DFT (PBE) run on L10 MnGa (P4/mmm), (110) surface, 9.6 Å film finished: theoretical VBM–CBM gap = 0.00 eV
r2SCAN meta-GGA run on TiO₂-B finished: ΔE_f = -3.33 eV atom⁻¹ [experimental value: TiO2 (phase not stated): formation enthalpy -944.7 kJ/mol (298 K)]
HSE06@PBE run on 3C-SiC (F-43m), (110) surface, 6.2 Å film, hydrogen-capped finished: theoretical min. direct gap = 3.459 eV [experimental value: bulk SiC (3C, F-43m): smallest direct gap 6.0 eV (298 K)]
rev-vdW-DF2 run on trigonal NbSeTe (P3̄m1, no. 164) finished: average DOS within approximately ±0.2 eV of the Fermi level = 0.981 states/eV per atom
revPBE run on MnCoPdNi (Pmm2), (110) surface, 8.5 Å film finished: workfunction = 4.44 eV
HSE06 hybrid DFT run on rhombohedral Mg₂SnSiO₆ (R3, no. 146) finished: theoretical VBM–CBM gap = 5.07 eV
MACE-MPA-0 (machine-learned potential) run on monoclinic NbWSi₄ (P2₁/m, no. 11) finished: volume per atom = 14.0 Å³/atom
DFT (PBEsol) run on monoclinic Hf₂TiGeO₈ (Cm, no. 8) finished: theoretical largest gap near E_F = 2.849 eV, theoretical energy gap between occupied and unoccupied states = 2.849 eV
r2SCAN meta-GGA run on orthorhombic FeCo₃B₂ (Fmm2, no. 42) finished: average DOS within approximately ±0.2 eV of the Fermi level = 0.402 states/eV per atom, spin polarization near the Fermi level = -48.32 %, maximum local spin moment = 2.641 Bohr magnetons
WC run on (101̄0) hexagonal close-packed Al surface, 14.8 Å film finished: workfunction = 4.23 eV [experimental value: Al (Fm-3m): work function 4.1 eV (metal in Al-SiO2-Si contact)]
DFT (PBEsol) run on trigonal Mg₂CdZnO₄ (P3m1, no. 156), V_Cd× center, 32-atom cell finished: mean outward displacement of first-shell atoms from the defect site = 0.136 Å, largest displacement of a host atom = 0.500 Å
HSE06@PBE run on Bi₂InSbTe₆, ultrathin sheet (remark: doubtful) finished: EA = 4.59 eV
RPBE run on trigonal ordered Ga₀.₅Al₀.₅Sb (P3m1, no. 156), V_Al× center (site 3 of 3), 36-atom cell (remark: doubtful) finished: total magnetic moment per cell = 0.999 Bohr magnetons
DFT (PBEsol) run on cubic LiGaSi (F4̄3m, no. 216) (remark: doubtful) finished: volume per atom = 16.8 Å³/atom [experimental value: volume 18.83 Å³/atom (diffraction)]
PBE+rVV10L run on brucite MgH₂O₂, ultrathin sheet, 2 layers finished: EA = 1.16 eV
PBE+D3(BJ) run on In2SeS (P3m1), sheet, 1 layer (remark: doubtful) finished: IP = 6.29 eV
DFT-LDA run on rhombohedral SnMgTiTe₄ (R3m, no. 160), ultrathin sheet, 2 layers finished: average DOS within approximately ±0.2 eV of the Fermi level = 0.549 states/eV per atom, spin polarization near the Fermi level = 52.58 %, maximum local spin moment = 0.557 Bohr magnetons
SevenNet-l3i5 (machine-learned potential) run on monoclinic Hf₅N₅O₂ (C2/m, no. 12) finished: ΔE_f = -2.14 eV atom⁻¹
HSE06@PBE run on (112̄0) rhombohedral ordered Ga₀.₅Al₀.₅N surface (R3m, no. 160), 6.3 Å film finished: theoretical VBM–CBM gap = 3.15 eV
PET-OMat-S (machine-learned potential) run on orthorhombic VCrAs₂ (Pmc2₁, no. 26) finished: volume per atom = 15.4 Å³/atom
PET-MAD-S 1.6 (machine-learned potential) run on InAu2Bi (P-6m2), (11-20) surface, 8.8 Å film finished: specific surface energy = 0.62 J m⁻²
optB88-vdW run on TaAs2 (C2/m), (001) surface, 20.2 Å film finished: workfunction = 5.21 eV
HSE06@PBE run on (001) beta-TaNO surface, 10.1 Å film finished: theoretical min. direct gap = 3.109 eV [experimental value: bulk TaNO (P21/c): smallest direct gap 2.67 eV (powder, optical)]
DFT (PBEsol) run on (010) monoclinic TiMo₂ surface (P2₁/m, no. 11), 4.4 Å film finished: specific surface energy = 2.74 J m⁻²
DFT (PBEsol) run on rhombohedral TlAl (R3̄m, no. 166) finished: volume per atom = 23.1 Å³/atom
DFT (PBE) run on SnBi, (100) film, about 9 Å thick, with Pb for the outermost Sn finished: workfunction = 3.95 eV
DFT (PBE) run on BiInSe₃, Ca_In center in a sheet, under -0.8% of biaxial strain in its plane, 1 in 7 finished: maximum local spin moment = 0.051 Bohr magnetons
DFT (PBE) run on C54 TiGe₂ (Fddd, no. 70) finished: ΔE_f = -0.42 eV atom⁻¹
r2SCAN meta-GGA run on hexagonal MoSiC₂ (P6₃mc, no. 186), C_Si× center, 32-atom cell finished: average DOS within approximately ±0.4 eV of the Fermi level = 0.491 states/eV per atom
r2SCAN meta-GGA run on (110) NaCl-type YBi surface, 8.8 Å film finished: workfunction = 3.80 eV
DFT (PBEsol) run on Pb2Ge5Si5 (P3m1), neutral Si vacancy (site 5 of 5), 36-atom cell, from the pure elements finished: formation enthalpy = -0.58 eV
DFT (PBEsol) run on IrCo3GeSi3 (R3) finished: lattice parameter along the a axis = 6.378 Å, lattice parameter c = 7.915 Å